First-principles data

- La₅AgAl₄ (P4/mmm): r2SCAN shear modulus 26.3 GPa, Young's modulus 67.3 GPa, Poisson ratio 0.28, density 5.45 g/cm³, hydrostatic bulk modulus 50.6 GPa, universal anisotropy index 1.9
- C₁₇H₁₆OS (P1̄): r2SCAN+rVV10 shear modulus 3.8 GPa, Young's modulus 10.4 GPa, Poisson ratio 0.35, density 1.37 g/cm³, hydrostatic bulk modulus 11.5 GPa, universal anisotropy index 5.3
- LaCuAu₄Al₂ (R3̄m): r2SCAN shear modulus 36.7 GPa, Young's modulus 99.1 GPa, Poisson ratio 0.35, density 11.4 g/cm³, hydrostatic bulk modulus 109 GPa, universal anisotropy index 1.4
- SrAgBi₂ (I4/mmm): r2SCAN+rVV10 shear modulus 16.9 GPa, Young's modulus 44.6 GPa, Poisson ratio 0.32, density 8.81 g/cm³, hydrostatic bulk modulus 38.7 GPa, universal anisotropy index 0.85
- SrAuInGa₂ (Imm2): r2SCAN shear modulus 29.2 GPa, Young's modulus 75.9 GPa, Poisson ratio 0.30, density 7.86 g/cm³, hydrostatic bulk modulus 62.8 GPa, universal anisotropy index 0.25
- MnPd₂Pt₈ (C2/m): r2SCAN shear modulus 72.3 GPa, Young's modulus 197 GPa, Poisson ratio 0.36, density 18.3 g/cm³, hydrostatic bulk modulus 237 GPa, universal anisotropy index 0.37
- Zr4NS5 (C2/m): r2SCAN shear modulus 57.9 GPa, Young's modulus 141 GPa, Poisson ratio 0.22, density 4.69 g/cm³, hydrostatic bulk modulus 81.1 GPa, universal anisotropy index 0.40
- PtAl4Si (R-3m): r2SCAN shear modulus 41.8 GPa, Young's modulus 111 GPa, Poisson ratio 0.33, density 5.24 g/cm³, hydrostatic bulk modulus 107 GPa, universal anisotropy index 1.4
- GaCr₂Ti₂S₈ (Imm2): r2SCAN shear modulus 40.9 GPa, Young's modulus 103 GPa, Poisson ratio 0.26, density 3.56 g/cm³, hydrostatic bulk modulus 70.1 GPa, universal anisotropy index 0.19
- Ta₂AlC (R3m): r2SCAN shear modulus 126 GPa, Young's modulus 315 GPa, Poisson ratio 0.25, density 11.7 g/cm³, hydrostatic bulk modulus 207 GPa, universal anisotropy index 0.27 [experiment: Ta2AlC (211 MAX phase, P63/mmc): shear modulus 121 GPa, Poisson's ratio 0.2; Ta2AlC (P63/mmc): Young's modulus 292 GPa (polycrystal, experiment), density 11.82 g/cm³ (theoretical density from lattice parameters), bulk modulus 251 GPa (by compression in a diamond-anvil cell)]
- Co10AlB3 (Fm-3m): r2SCAN shear modulus 82.4 GPa, Young's modulus 220 GPa, Poisson ratio 0.34, density 7.79 g/cm³, hydrostatic bulk modulus 223 GPa, universal anisotropy index 0.31
- La₄SiN₂ (Cmcm): r2SCAN shear modulus 36.7 GPa, Young's modulus 94.9 GPa, Poisson ratio 0.29, density 6.29 g/cm³, hydrostatic bulk modulus 76.7 GPa, universal anisotropy index 0.06
- Mg4Au5Sb (P4/mmm): r2SCAN shear modulus 19.3 GPa, Young's modulus 54.1 GPa, Poisson ratio 0.40, density 10.8 g/cm³, hydrostatic bulk modulus 89.0 GPa, universal anisotropy index 1.5
- Cs₃CdH₅ (I4/mcm): r2SCAN shear modulus 8.7 GPa, Young's modulus 21.4 GPa, Poisson ratio 0.23, density 3.85 g/cm³, hydrostatic bulk modulus 12.8 GPa, universal anisotropy index 0.24
- Cu₂HgSnSe₄ (Pmn2₁): r2SCAN+rVV10 shear modulus 20.9 GPa, Young's modulus 56.4 GPa, Poisson ratio 0.35, density 6.51 g/cm³, hydrostatic bulk modulus 62.5 GPa, universal anisotropy index 0.37 [experiment: Cu2HgSnSe4 (stannite, I-42m): density 6.531 g/cm³ (300 K, X-ray)]
- Lu₃Ge₄ (Cmcm): r2SCAN shear modulus 57.6 GPa, Young's modulus 141 GPa, Poisson ratio 0.23, density 9.37 g/cm³, hydrostatic bulk modulus 85.8 GPa, universal anisotropy index 0.14